First-principles data

crystal	symmetry	system	theory	remark	result	measured
YScN2	P4/mmm	-	PBEsol	-	mean atomic volume 12.8 A^3/atom	-
CdGe2I6	P-3m1	strained +2.25% in shear between [11-20] and [1-100]	LDA	-	direction-averaged hole mass m_h (harmonic mean) 0.925 mₑ; strain energy 0.852 meV atom⁻¹; shear component of the stress tensor 0.359 GPa	-
ordered AlSe0.5S0.5	P3m1	-	PBE+D3(BJ)	-	theoretical density 2.992 g cm⁻³; average nearest-neighbor distance 2.382 Å; length of lattice vector a 3.637 Å; lattice constant c 15.99 Å; ⟨d⟩ from the Al site to its 4 NNs 2.428 Å	-
CuLa2P2Se	P-6m2	-	MACE-MPA-0 (machine-learned potential)	-	mean atomic volume 30.9 A^3/atom	-
BiInSe2Te	-	sheet	PBEsol	doubtful	electron affinity (EA) 4.87 eV	-
Al4CuRu	P4/mmm	-	PET-OMAD-S (machine-learned potential)	-	C44 51.41 GPa	-
L12 Pt3V	-	-	PBEsol	-	density of states within about 0.2 eV of the Fermi energy 1.075 states/eV per atom; average electron speed at the Fermi level 2.662 10⁵ m/s; spin polarisation near the Fermi level 72.76 %; G_Hill 125.2 GPa; VRH Young's modulus 326.1 GPa; C11 397.4 GPa	-
TiW	Cmmm	+1.6% biaxial strain in the (010) plane	PBE	-	calculated band gap 0.00 eV	-
MoS6W2	Cm	+1.2% isotropic strain within the (001) plane	GFN1-xTB (tight binding)	doubtful	average electron effective mass 0.74 mₑ	-
NiAl2In	P2/m	+2.4% biaxial strain in the (001) plane	PET-OMAD-S (machine-learned potential)	-	strain energy 6.371 meV atom⁻¹; half-trace of the in-plane stress tensor (compression negative) 2.501 GPa	-
LiScO2 (lithium scandate)	R-3m	-	SCAN	-	mean atomic volume 10.1 A^3/atom	-
HfSi2W	P4/mmm	-	PBE	-	formation energy -0.18 eV atom⁻¹	-
InN5Sc3Y	R3m	-	PBE	-	theoretical density 5.444 g cm⁻³; average nearest-neighbor distance 2.298 Å; length of lattice vector a 3.289 Å; lattice constant c 39.92 Å; ⟨d⟩ from the Y site to its 6 NNs 2.388 Å	-
CsLaS2	R-3m	strained +4.5% in shear between [0001] and [1-100]	PBE+D3	-	strain energy 4.102 meV atom⁻¹; shear component of the stress tensor 0.920 GPa	-
SSe2TeTi2	Cm	-	PBE+D3(BJ)	-	⟨d⟩ from the Ti site to its 6 NNs 2.561 Å	-
antipolar orthorhombic hafnium dioxide	-	-	SevenNet-l3i5 (machine-learned potential)	-	mean atomic volume 11.7 A^3/atom	volume = 11.04 Å³/atom (diffraction)
Al3N8Ta3	R-3m	-	PBE	-	theoretical density 7.899 g cm⁻³; average nearest-neighbor distance 1.990 Å; length of lattice vector a 6.024 Å; lattice constant c 14.77 Å; mean distance between the Ta site and its first-shell neighbors 2.015 Å	-
Co3Ni3Cd2C2	P4mm	+1.5% biaxial strain in the (110) plane	PBEsol	-	density of states within about 0.2 eV of the Fermi energy 0.823 states/eV per atom; spin polarisation near the Fermi level 9.53 %; largest atomic spin magnetic moment 0.408 μ_B	-
CrLi3O6V2	C2/m	-	PBE+U	-	largest atomic spin magnetic moment 2.900 μ_B	-
AgAlB4C4	P2/m	uniaxially strained by -1% along [001]	PBE	-	maximum distance from C to its first-shell neighbors 1.646 Å; ⟨ε_⊥⟩ 0.221 %	-
BaCa2OPb	P4/mmm	+1% isotropic strain within the (100) plane	PBE	-	mean atomic volume 27.7 A^3/atom	-
SrTiO3 (strontium titanium oxide)	P4mm	P = 15 GPa	GW (G₀W₀@LDA)	-	calculated band gap 3.58 eV	SrTiO3 (perovskite) at ambient pressure: band gap = 3.2 eV (approximate value)
InGa2AlO6	R3	R3 order with 50% unlike pairs	MACE-MPA-0 (machine-learned potential)	-	mean atomic volume 10.4 A^3/atom	-
AlAsIn2P2	Imm2	uniaxially strained by -2% along [010]	GLLB-SC	-	average electron effective mass 0.11 mₑ	-